HfZrBi (space group Pnma, orthorhombic), (001) face, 14.2 Å film by HISS+SOC => density of states within about 0.2 eV of the Fermi energy 0.688 states/eV per atom
Zr$_{5}$FeZn$_{4}$ (space group P4/mmm, tetragonal), (110) face, 9.2 Å film by DFT-r2SCAN => density of states within about 0.2 eV of the Fermi energy 0.568 states/eV per atom, DOS spin polarization near E$_{F}$ -7.51 %, maximum spin magnetic moment on a single atom 2.197 μ_B
Mg4Rh2Ag3 (space group P-3m1), (10-10) surface, 11.5 Å film by DFT (LDA) => density of states within about 0.2 eV of the Fermi energy 0.387 states/eV per atom
Ir$_{3}$Co (space group P$\bar{6}$m2, hexagonal), (11$\bar{2}$0) face, 4.0 Å film by PBEsol+SOC (remark: doubtful) => density of states within about 0.2 eV of the Fermi energy 1.828 states/eV per atom, maximum spin magnetic moment on a single atom 1.773 μ_B, max. abs. orbital moment on a single atom 0.061 μ_B
Nb$_{8}$Au (space group I4/mmm, tetragonal) by HISS => density of states within about 0.2 eV of the Fermi energy 0.676 states/eV per atom
UPdIn (space group P$\bar{6}$2m, hexagonal) by DFT-PBEsol => density of states within about 0.2 eV of the Fermi energy 2.310 states/eV per atom, DOS spin polarization near E$_{F}$ 77.10 %, maximum spin magnetic moment on a single atom 2.039 μ_B [observed: ordered moment = 1.5 μB (for U)]
HfCoSi$_{3}$ (space group Cmmm, orthorhombic), (010) face, 10.2 Å film by BEEF-vdW => density of states within about 0.2 eV of the Fermi energy 0.782 states/eV per atom
TiMnFeAl (space group F-43m), (110) surface, 4.1 Å film by GAM (remark: doubtful) => density of states within about 0.2 eV of the Fermi energy 0.720 states/eV per atom, DOS spin polarization near E$_{F}$ -57.46 %, maximum spin magnetic moment on a single atom 3.050 μ_B
Ru$_{4}$Ni (space group Immm, orthorhombic), (110) face, 8.6 Å film by DFT-PBEsol => density of states within about 0.2 eV of the Fermi energy 1.405 states/eV per atom
TiNb$_{4}$Ge$_{3}$ (space group I4/mcm, tetragonal), (101) face, 9.0 Å film by DFT-PBEsol => density of states within about 0.2 eV of the Fermi energy 0.747 states/eV per atom
La$_{4}$YSn$_{3}$ (space group I4/mcm, tetragonal), (101) face, 13.9 Å film by r2SCAN+SOC => density of states within about 0.2 eV of the Fermi energy 1.061 states/eV per atom
Au$_{3}$Ag (space group P6$_{3}$/mmc, hexagonal), (0001) face, 4.8 Å film by DFT-r2SCAN (remark: doubtful) => density of states within about 0.2 eV of the Fermi energy 0.191 states/eV per atom
CsCl-type ScZn, (110) face, 11.7 Å film by DFT-r2SCAN => density of states within about 0.2 eV of the Fermi energy 0.894 states/eV per atom
Y$_{3}$CBi (space group P6$_{3}$/mmc, hexagonal), (10$\bar{1}$0) face, 11.7 Å film by DFT-r2SCAN => density of states within about 0.2 eV of the Fermi energy 0.804 states/eV per atom
RhAgTe$_{4}$ (space group P2/m, monoclinic) by DFT-PBEsol => density of states within about 0.2 eV of the Fermi energy 0.412 states/eV per atom, G$_{VRH}$ 25.89 GPa, Hill-averaged Young's modulus 65.07 GPa, ν$_{VRH}$ 0.257, longitudinal wave velocity of the polycrystalline aggregate 3.160 km s⁻¹, aggregate shear-wave velocity V$_{S}$ 1.808 km s⁻¹
Ca$_{2}$Ir$_{2}$InSn$_{3}$ (space group Cm, monoclinic), (010) face, 6.5 Å film by DFT-PBEsol (remark: doubtful) => density of states within about 0.2 eV of the Fermi energy 0.722 states/eV per atom
Y$_{5}$PtTe$_{4}$ (space group I4/mmm, tetragonal), (110) face, 6.0 Å film by DFT-r2SCAN => density of states within about 0.2 eV of the Fermi energy 0.819 states/eV per atom
LaNi$_{3}$Zn$_{2}$ (space group Cmcm, orthorhombic), (110) face, 12.2 Å film by DFT-r2SCAN => density of states within about 0.2 eV of the Fermi energy 0.642 states/eV per atom
MgYAu$_{4}$Zn$_{2}$, thin (11$\bar{2}$0)-oriented layer, about 9 Å thick by DFT-r2SCAN => density of states within about 0.2 eV of the Fermi energy 0.435 states/eV per atom
YTiGe (space group I4/mmm, tetragonal) by HSE12 => density of states within about 0.2 eV of the Fermi energy 0.247 states/eV per atom, DOS spin polarization near E$_{F}$ 78.22 %, maximum spin magnetic moment on a single atom 1.224 μ_B
MnFe$_{3}$Co (space group Imm2, orthorhombic), (110) face, 4.0 Å film by DFT-PBEsol (remark: doubtful) => density of states within about 0.2 eV of the Fermi energy 1.285 states/eV per atom, DOS spin polarization near E$_{F}$ -18.99 %, maximum spin magnetic moment on a single atom 2.855 μ_B
CeAgAs2 (space group P4/nmm), (100) surface, 6.1 Å film by PBEsol+SOC => density of states within about 0.2 eV of the Fermi energy 1.667 states/eV per atom, maximum spin magnetic moment on a single atom 0.591 μ_B, max. abs. orbital moment on a single atom 0.541 μ_B
BaPd$_{2}$Ga (space group P6$_{3}$/mmc, hexagonal), (10$\bar{1}$0) face, 7.6 Å film by HISS (remark: doubtful) => density of states within about 0.2 eV of the Fermi energy 0.513 states/eV per atom
TaWMo$_{2}$, thin (010)-oriented layer, about 9 Å thick (on the ordered crystal's own axes), with Ti for the outermost Mo by HISS+SOC => density of states within about 0.2 eV of the Fermi energy 0.764 states/eV per atom